Computed values

At the hybrid DFT (HSE06) level, GaInAl2N4 [C2/m] (+0.75% uniaxial strain along [001]) shows a lattice constant a of 9.974 Å, a lattice constant b of 2.985 Å, a lattice constant c of 5.261 Å, a density of 6.336 g/cm³, a mean distance to the nearest neighbour of 2.055 Å and a shortest distance from Al to its first shell of neighbours of 2.008 Å.
According to TM, Cd1 Pb1 Se4 Sn2 [Fmmm] has a density of states within about 0.4 eV of the Fermi level of 0.090 states/eV per atom.
According to PET-MAD-S 1.6 (machine-learned potential), Ga7 N4 P2 Sb1 [R3m] has a volume of 16.2 Å³/atom.
At the DFT (PBEsol) level, Heusler TiCo2Sn shows a density of states within about 0.2 eV of the Fermi level of 0.427 states/eV per atom, a mean Fermi velocity of 2.666 10⁵ m/s, a spin polarisation near the Fermi level of 27.94 % and a largest spin moment on one atom of 1.011 μB. Measurements on TiCo2Sn (Fm-3m) find an ordered moment of 1.03 μB (for Co, Moment per Co).
At the hybrid DFT (HSE06) level, CuGa2Te4 [P-42m] (remark: without LO-TO splitting) shows a highest zone-center phonon of 226 cm-1.
According to hybrid DFT (HSE06), Co1 Pd5 [Amm2] has a magnetic moment of 0.64 μB/atom.
At the rVV10 level, C14H12N2Se4 [P-1] shows a formation energy of 0.02 eV/atom.
At the DFT (r2SCAN) level, Ba3WO6 (tribarium tungstate) [Fm-3m] (external pressure of 10 GPa) shows a volume of 16.1 Å³/atom.
According to DFT (PBEsol), As1 Cs1 K2 O4 [I-42m] (+1% axial strain along [110] at fixed cross-section) (remark: doubtful) has a hole mass (harmonic mean over directions) of 3.462 m_e.
According to hybrid DFT (HSE06), Ba2 Bi2 Mg1 [Cmc21] ([010] axis strained uniaxially by -2.4%) has a computed smallest direct gap of 0.924 eV.
According to DFT (r2SCAN), Lu1 N4 O2 Sc1 Ta2 [Fmm2] has a density of 9.306 g/cm³, a mean distance to the nearest neighbour of 2.041 Å, a lattice constant a of 7.616 Å, a lattice constant b of 7.690 Å, a lattice constant c of 8.163 Å and a mean distance from the Sc site to its 8 nearest neighbours of 2.562 Å.
According to PET-OMat-S (machine-learned potential), Al12 Co3 Ni1 Ta8 [R-3m] (external pressure of 2.5 GPa) has a volume of 14.5 Å³/atom.
According to DFT-LDA, Bi3 Ga1 Sn1 Zn1 [Imm2] (constrained to the ZnGaSnSb3 lattice) has a computed band gap of 0.00 eV.
At the DFT (r2SCAN) level, m-Nb12O29 (+1.6% (100) biaxial strain, out-of-plane dimension fixed) shows a mean distance to the nearest neighbour of 1.877 Å, a shortest distance from O to its first shell of neighbours of 1.756 Å and a longest distance from O to its first shell of neighbours of 2.438 Å.
At the DFT (PBEsol) level, Co4Ga3Al [R-3m] shows a bulk modulus of 200 GPa.
At the hybrid DFT (HSE06) level, H2 Ra2 S1 [I4/mmm] shows a computed smallest direct gap of 3.279 eV.
At the CHGNet 0.3.0+D3(BJ) (machine-learned potential) level, Fe4Si3Ge3 [C222] (-1.5% uniaxial strain along [001]) shows a volume of 12.5 Å³/atom.
At the MACE-MPA-0 (machine-learned potential) level, TaCo5Zn4 [P4/mmm] (remark: doubtful: the cell is unstable against strain in DFT) shows a shear modulus (Hill average) of 59.65 GPa, a Young's modulus (Hill average) of 159.6 GPa, an elastic constant C11 of 189.0 GPa, an elastic constant C12 of 146.5 GPa, an elastic constant C13 of 146.7 GPa and an elastic constant C33 of 223.0 GPa.
According to hybrid DFT (HSE06), O5 S1 W2 [P4mm] has a volume of 19.0 Å³/atom.
At the DFT (r2SCAN) level, Mg1 Pd2 Zr1 [P4/mmm] shows a density of 7.809 g/cm³, a mean distance to the nearest neighbour of 2.824 Å, a lattice constant a of 3.232 Å, a lattice constant c of 6.683 Å and a shortest distance from Pd to another atom of 2.818 Å.
At the DFT-LDA level, C1 Zr6 [P-31m] shows a formation energy of -0.21 eV/atom.
At the HSE06+D3(BJ) level, C10H6S2 [P-1] (external pressure of 4 GPa) shows a computed band gap of 2.69 eV.
According to DFT (r2SCAN), Cu5 Ni2 Ru1 [C2/m] has a reflectance at 589 nm of 64.22 %, a refractive index at 589 nm of 2.571, an extinction coefficient at 589 nm of 3.999, a refractive index at 193 nm of 1.287 and an extinction coefficient at 193 nm of 1.938.
According to B1WC, Cd3 Hg2 S5 [Imm2] (biaxially strained by +1.5% in the (001) plane) has a computed smallest direct gap of 1.100 eV.
According to hybrid DFT (HSE06), C7H10O5 [P1] (remark: doubtful: it includes the strain energy of another functional's geometry) has a formation energy of -0.53 eV/atom.
According to DFT (PBEsol), Cs3 O4 Ta1 [I-42m] has an elastic Debye temperature of 136.6 K.
According to GAM, Pb1 Se5 Sn4 [C2/m] (+2.4% (001) biaxial strain, out-of-plane dimension fixed) has an energy relative to the unstrained cell of 8.978 meV/atom and a mean in-plane stress, positive in tension of 1.866 GPa.
At the PET-OMat-S (machine-learned potential) level, Hf1 Mn1 Zn1 [I4mm] shows a volume of 16.2 Å³/atom.
According to hybrid DFT (HSE06), La1 O2 Te1 Y1 [I4mm] (biaxially strained by -2.4% in the (001) plane) has a computed smallest direct gap of 2.995 eV, a hole mass (harmonic mean over directions) of 0.431 m_e, an energy relative to the unstrained cell of 14.88 meV/atom and a mean in-plane stress, positive in tension of -4.978 GPa.
At the BLYP level, Co1 In5 Y1 [P4/mmm] ([001] axis strained uniaxially by +0.8%) shows a density of states within about 0.2 eV of the Fermi level of 0.453 states/eV per atom, an energy relative to the unstrained cell of 0.294 meV/atom and a uniaxial stress, positive in tension of 0.450 GPa.
At the DFT (PBEsol) level, Al2 C4 Hf5 Nb1 [P3m1] shows a volume of 14.6 Å³/atom.
According to DFT (PBEsol), Br1 Cs2 F6 Fe1 [I4/mmm] (ferromagnetic (001) sheets with alternating magnetization) has a magnetic moment of 0.00 μB/atom.